Simulation summary

| crystal | symmetry | experiment | functional | K0 [GPa] |
|---|---|---|---|---|
| orthorhombic NaSi3As3 | Cmc21 | - | r2SCAN+rVV10 | 38 |
| monoclinic PbBaCs2F6 | P21/c | - | r²SCAN | 39 |
| trigonal V3Na2O7 | P-3 | - | r2SCAN+U | 59 |
| monoclinic lanthanum niobate | - | bulk modulus = 111 GPa (high-pressure study to 3.3 GPa) | r²SCAN | 103 |
| Ba6V4SeS15 | Cc | - | r²SCAN | 23 |
| monoclinic Hf4Si3AsTe4 | P21/m | - | r²SCAN | 40 |
| Ag2Cr3Hf4Si3O24 | P1 | - | r²SCAN | 75 |
| orthorhombic PbSr2 | Pnma | - | r²SCAN | 25 |
| trirutile-type nickel tantalate | - | - | r2SCAN+U | 210 |
| B2 ruthenium aluminide | Pm-3m | bulk modulus = 208 GPa | r²SCAN | 222 |
| tetragonal ZnCdMgAs2 | I41/acd | - | r²SCAN | 58 |
| rhombohedral CaSrTe2 | R-3m | - | r²SCAN | 37 |